Computed values

Co2P (#225) by MACE-MPA-0 (machine-learned potential) (remark: without LO-TO splitting) → maximum zone-center phonon frequency (no LO-TO splitting) 393 cm^-1
CuNi2Ti (#225) by EAM (force field) (remark: without LO-TO splitting) → maximum zone-center phonon frequency (no LO-TO splitting) 280 cm^-1
zinc blende BP by LDA (remark: without LO-TO splitting) → maximum zone-center phonon frequency (no LO-TO splitting) 817 cm^-1 [expt.: highest zone-centre phonon 794 cm⁻¹ (zinc blende, 300 K, Raman scattering)]
CsCl-type AlRh by revPBE (remark: without LO-TO splitting) → maximum zone-center phonon frequency (no LO-TO splitting) 277 cm^-1
rutile-type F2V, -0.5% equibiaxial strain in (001) by PBE+U (remark: without LO-TO splitting) → maximum zone-center phonon frequency (no LO-TO splitting) 472 cm^-1
ordered In0.5Ga0.5As (#156), keeping the InGaSb2 lattice by PET-MAD-S 1.6 (machine-learned potential) (remark: without LO-TO splitting) → maximum zone-center phonon frequency (no LO-TO splitting) 181 cm^-1
AuTa (P4/mmm), on the lattice of AuCu by CHGNet 0.3.0 (machine-learned potential) (remark: without LO-TO splitting) → maximum zone-center phonon frequency (no LO-TO splitting) 215 cm^-1
In3AsSb2 (Imm2) by r²SCAN (remark: without LO-TO splitting) → maximum zone-center phonon frequency (no LO-TO splitting) 209 cm^-1